| Crystal | Space group | Case | experimental value | Theory | Remark | Magnetization M [Bohr magnetons per atom] |
|---|---|---|---|---|---|---|
| Co2FeAl | Fm-3m | (110) surface, 8.0 Å film | - | PBEsol | - | 1.18 |
| (101)-oriented LaCo$_2$As$_2$ surface | #139 | 3.8 Å thick layer | - | PBE | - | 0.19 |
| (110)-oriented Ca$_2$Ti$_2$MnO$_8$ surface | #12 | 15.6 Å thick layer | - | PBEsol | - | 0.23 |
| L21 FeCo$_2$Si | - | - | saturation moment per atom 1.492 μB (L2_1 Heusler, 5 K, SQUID magnetometry) | PBEsol | - | 1.32 |
| VSeTe | #164 | 2D form, 3 layers thick | - | LDA | - | 0.30 |
| cerium tritelluride | #63 | 2D form, 1L | - | rev-vdW-DF2 | - | 0.14 |
| Gd2LuScO6 | P21/c | - | - | PBE | - | 1.40 |
| vanadium dioxide | - | thin (100)-oriented layer, film thickness ~11 Å | - | PBEsol | - | 0.33 |
| hcp terbium | - | - | saturation moment per atom 9.34 μB (hcp, 0 K) | PBEsol | - | 5.95 |
| CePd2Ga2(100) | P4/nmm | 8.4 Å thick | - | PBEsol | - | 0.14 |
| Fe$_2$PtNi | #47 | - | - | WC | - | 1.58 |
| zirconium trialuminide | - | thin (100)-oriented layer, approximately 8 Å thick, with Co on the outermost Al sites | - | PBE | - | 0.07 |
| MnCoP | Pnma | - | saturation moment per atom 1 μB (approximate) | PBEsol | - | 0.96 |
| NiAs-type chromium monotelluride | - | - | saturation moment per atom 1.25 μB | HSE03 | - | 2.00 |
| DyLuZn$_{17}$ | #160 | - | - | PBEsol | - | 0.25 |
| tolbachite (copper(II) chloride) | #12 | 2D form, 2 layers thick | - | r2SCAN+D3(BJ) | - | 0.33 |
| tetragonal Fe2B | I4/mcm | - | saturation moment per atom 1.27 μB (0 K, absolute saturation) | optB86b-vdW | - | 1.11 |
| CdNiCl$_4$ | #12 | 2D form, 1L | - | HSEsol | - | 0.33 |
| Ba$_4$TiFeTa$_2$O$_{12}$ | #139 | - | - | HSE06 | - | 0.20 |
| CrTaO4 | Pmn21 | (100) surface, 4.5 Å film | - | PBEsol | - | 0.50 |
| Co2B | - | (101) film, about 8 Å thick | - | WC | - | 0.67 |
| (110)-oriented full-Heusler FeCo$_2$Ge surface | - | 6.1 Å thick layer | - | PBE | - | 1.33 |
| (110)-oriented Heusler Co$_2$MnSi surface | - | 5.9 Å thick layer | - | PBEsol | - | 1.06 |
| CuZnO$_2$ | - | thin (110)-oriented layer, ~8 Å slab cut parallel to {110} of the tetragonal parent structure, with Ge occupying the outermost Cu sites | - | optB88-vdW | doubtful: the run may have ended in a false, metastable or unconverged electronic or spin state | 0.00 |